GaS (gallium(II) sulfide) (R3m) | PBE+D3(BJ) | mean atomic volume 21.4 Å³/atom; vs expt.: GaS (P63/mmc): volume = 21.57 Å³/atom (diffraction)
Ba-Cd-Sn compound BaCdSn2 (Amm2) | PET-MAD-S 1.6 (machine-learned potential) | ΔEf -0.34 eV atom⁻¹
ilmenite-type magnesium metastannate (R-3), at 2.5 GPa | DFT-PBEsol | harmonic mean of the directional hole effective masses 1.851 m₀
HfSi (hafnium monosilicide) (Cmmm) | DFT-PBEsol | mean atomic volume 16.9 Å³/atom; vs expt.: HfSi (Pnma): volume = 16.97 Å³/atom (diffraction)
Ti2CrCN2 (P-3m1) | PET-OMat-S (machine-learned potential) | mean atomic volume 9.5 Å³/atom
EuIrGe3 (europium iridium germanide) (I4mm) | DFT-PBEsol | mean atomic volume 19.3 Å³/atom
VS2 (vanadium disulfide) (P-3m1), (0001) plane strained biaxially by +2.4% | r2SCAN+rVV10 | density of states at the Fermi energy 1.035 states/eV per atom | average band velocity magnitude at EF 2.452 10⁵ m/s | energy relative to the unstrained structure 11.68 meV/atom | ⟨σ∥⟩ (tension positive) 4.368 GPa
chalcopyrite copper aluminum disulfide (I-42d), +4.5% [100] uniaxial strain, lateral dimensions fixed | DFT-PBE | mean nearest-neighbour distance 2.326 Å | minimum first-shell coordination distance d_min of Al 2.310 Å | maximum distance from Al to its first-shell neighbors 2.311 Å
Ni-Au-Cu-In compound NiAuCu2In2 (P3m1) | BLYP | mean atomic volume 17.3 Å³/atom
rhombohedral Sb (R-3m), at 4 GPa | DFT-r2SCAN | theoretical band-gap energy 0.00 eV; vs expt.: Sb (amorphous) at ambient pressure: band gap = 0.1 eV
rock-salt indium monoselenide (Fm-3m) | DFT-r2SCAN (remark: doubtful: it includes the strain energy of another functional's geometry) | energy relative to the P-6m2 phase 126.6 meV/atom
NbWS4 (niobium tungsten sulfide), 2D form | DFT-PBE | work function φ 5.88 eV